MgAu5Ag2 (I4/mmm) was studied in EAM (force field) (remark: without LO-TO splitting), where its highest-frequency Γ mode without LO–TO splitting equals 316 1/cm.

Ru$_{3}$Pt$_{2}$NiAl$_{2}$ (No. 123) was studied in PET-OMat-S (machine-learned potential) (remark: without LO-TO splitting), where its highest-frequency Γ mode without LO–TO splitting equals 338 1/cm.

SrReTeO$_{6}$ (No. 149) was studied in HSE06 (remark: without LO-TO splitting), where its highest-frequency Γ mode without LO–TO splitting equals 722 1/cm.

Within MACE-MPA-0 (machine-learned potential), Sr$_{2}$In$_{2}$Bi (No. 65) (remark: doubtful: it relaxed to a cell whose proportions differ from the given one's by over 8%; without LO-TO splitting) is found to have a highest-frequency Γ mode without LO–TO splitting of 147 1/cm.

Within PET-OMat-S (machine-learned potential), MgIrSn$_{2}$ (No. 63) (remark: without LO-TO splitting) is found to have a highest-frequency Γ mode without LO–TO splitting of 217 1/cm.

Ca3Au2AgAl3 (P-62m) was studied in PET-OMAD-S (machine-learned potential) (remark: without LO-TO splitting), where its highest-frequency Γ mode without LO–TO splitting equals 255 1/cm.

Within MACE-MPA-0+D3(BJ) (machine-learned potential), C$_{2}$H$_{8}$Cl$_{2}$N$_{4}$Se$_{2}$Zn (No. 2) (remark: without LO-TO splitting) is found to have a highest-frequency Γ mode without LO–TO splitting of 3517 1/cm.

Ti6Ga2C (P4/mmm) was studied in PET-OMat-S (machine-learned potential) (remark: without LO-TO splitting), where its highest-frequency Γ mode without LO–TO splitting equals 694 1/cm.

Within rigid-ion Morse (force field), ZrGeO4 (Cmmm) (remark: without LO-TO splitting) is found to have a highest-frequency Γ mode without LO–TO splitting of 956 1/cm. Measurements on ZrGeO4 (I41/a) find a highest zone-centre phonon of 802 cm⁻¹ (powder, Raman spectroscopy).

Within SevenNet-l3i5 (machine-learned potential), V5CuFe4 (P4/mmm) (remark: doubtful: it relaxed to a cell whose proportions differ from the given one's by over 8%; without LO-TO splitting) is found to have a highest-frequency Γ mode without LO–TO splitting of 330 1/cm.

Tl$_{3}$AgH$_{4}$ (No. 44) was studied in PET-OMat-S (machine-learned potential) (remark: without LO-TO splitting), where its highest-frequency Γ mode without LO–TO splitting equals 1179 1/cm.

Within GGA-PBEsol, Hg3AsI3 (Pm) (remark: without LO-TO splitting) is found to have a highest-frequency Γ mode without LO–TO splitting of 218 1/cm.

Ni$_{2}$Ru$_{2}$Al$_{5}$Si$_{3}$ (No. 42) was studied in PET-OMat-S (machine-learned potential) (remark: without LO-TO splitting), where its highest-frequency Γ mode without LO–TO splitting equals 382 1/cm.

Hg$_{5}$BeS$_{3}$Se$_{3}$ (No. 156) was studied in PET-OMat-S (machine-learned potential) (remark: without LO-TO splitting), where its highest-frequency Γ mode without LO–TO splitting equals 568 1/cm.

WVSi4C6 (P3m1) was studied in SevenNet-0 (machine-learned potential) (remark: without LO-TO splitting), where its highest-frequency Γ mode without LO–TO splitting equals 821 1/cm.

Na$_{2}$InGaTe$_{4}$ (No. 121) was studied in GGA-PBEsol (remark: without LO-TO splitting), where its highest-frequency Γ mode without LO–TO splitting equals 219 1/cm.

Within PET-OMat-S (machine-learned potential), Ti$_{2}$Ta$_{2}$N$_{3}$ (No. 139) (remark: without LO-TO splitting) is found to have a highest-frequency Γ mode without LO–TO splitting of 664 1/cm.

Within PET-OMat-S (machine-learned potential), PdAuSi$_{4}$ (No. 123) (remark: without LO-TO splitting) is found to have a highest-frequency Γ mode without LO–TO splitting of 324 1/cm.

MgFeSn$_{2}$O$_{6}$ (No. 146) was studied in SevenNet-l3i5 (machine-learned potential) (remark: without LO-TO splitting), where its highest-frequency Γ mode without LO–TO splitting equals 576 1/cm.

Within GGA-PBEsol, CaMnO$_{3}$ (No. 63) (remark: without LO-TO splitting) is found to have a highest-frequency Γ mode without LO–TO splitting of 859 1/cm.

Within GGA-PBEsol, Sr$_{4}$Ag$_{3}$Ga (No. 25) (remark: without LO-TO splitting) is found to have a highest-frequency Γ mode without LO–TO splitting of 143 1/cm.

Mn4GaAlN2 (P-6m2) was studied in PET-OMat-S (machine-learned potential) (remark: without LO-TO splitting), where its highest-frequency Γ mode without LO–TO splitting equals 495 1/cm.

Within HSE06, MgZrPd (P-62m) (remark: without LO-TO splitting) is found to have a highest-frequency Γ mode without LO–TO splitting of 322 1/cm.

Cu$_{3}$Tl$_{2}$SeS (No. 160) was studied in MACE-MPA-0 (machine-learned potential) (remark: without LO-TO splitting), where its highest-frequency Γ mode without LO–TO splitting equals 323 1/cm.